DFT results

Crystal, Symmetry, Case, measured, Method, Remark, Highest phonon wavenumber at q = 0 (without LO–TO splitting) [1/cm]
Ag2Ga2S3Te, "C2, monoclinic", ε_biax = +1.5% in the (010) plane, -, DFT (r2SCAN), without LO-TO splitting, 336
intermetallic TiIn, "P4/mmm, tetragonal", -, -, GAM, without LO-TO splitting, 249
intermetallic TaMo7, "Im-3m, cubic", -, -, EAM (force field), without LO-TO splitting, 282
AgTaO3, C2/m, -1.6% biaxial strain in the (010) plane, -, DFT (r2SCAN), without LO-TO splitting, 938
germanium diphosphide, "Pa-3, cubic", 4 GPa, -, DFT (PBEsol), without LO-TO splitting, 484
InB4PSb4, I-4, -, -, DFT (PBEsol), without LO-TO splitting, 644
Cd2Be4SOTe4, "C2, monoclinic", -, -, DFT (PBEsol), without LO-TO splitting, 738
ordered Hg0.75Zn0.25Te, "Amm2, orthorhombic", -, -, SOGGA11, without LO-TO splitting, 165
intermetallic PdAg5, "Cmmm, orthorhombic", -, -, EAM (force field), without LO-TO splitting, 182
silver aluminate, "Pna21, orthorhombic", "+2.4% shear, axes [001] and [010]", "unstrained AgAlO2 (3-layer polytype, R-3m): highest zone-centre phonon = 711 cm⁻¹ (powder, Raman)", DFT (r2SCAN), without LO-TO splitting, 873
Ga5P4Sb, R3m, at 4.5 GPa, -, DFT (PBEsol), without LO-TO splitting, 391
ordered Cd0.75Hg0.25Te, "R3m, rhombohedral", under uniaxial strain of +2.25% in the [1-100] direction, -, DFT (r2SCAN), without LO-TO splitting, 153
ordered Sn2.5Ge0.5C2, "Cm, monoclinic", -, -, DFT (PBEsol), without LO-TO splitting, 598
Ta2GaC MAX phase, P63/mmc, +2.4% uniaxial strain along [1-100], -, HSEsol, without LO-TO splitting, 711
chromium indium boride Cr2InB2, "Cmmm, orthorhombic", under uniaxial strain of +4.5% in the [010] direction, -, DFT (PBEsol), without LO-TO splitting, 918
LuZr3, P-6m2, -, -, hybrid DFT (HSE06), without LO-TO splitting, 144
BaGeAs2O8, C2/m, "+1% biaxial strain in the (001) plane, other dimensions held", -, DFT (r2SCAN), without LO-TO splitting, 927
In2Al2P3As, "R3m, rhombohedral", -, -, DFT (PBEsol), without LO-TO splitting, 432
intermetallic WNi2, "Immm, orthorhombic", -, -, DFT (r2SCAN), without LO-TO splitting, 266
AcAg2BS4, I222, -, -, hybrid DFT (HSE06), doubtful; without LO-TO splitting, 648
PbSi5C6, "Pmm2, orthorhombic", -, -, DFT (PBEsol), without LO-TO splitting, 877
SrTaP2O8, C2/m, +2% biaxial strain in the (001) plane, -, PET-OMAD-S (machine-learned potential), without LO-TO splitting, 1164
1T-PdSe2, P-3m1, -, "PdSe2 (orthorhombic puckered pentagonal layered, Pbca): highest zone-centre phonon = 271.5 cm⁻¹ (300 K, Raman)", HSE06+D3(BJ), without LO-TO splitting, 251
intermetallic Mo3Nb, "Cmcm, orthorhombic", -, -, PET-OMAD-S (machine-learned potential), without LO-TO splitting, 259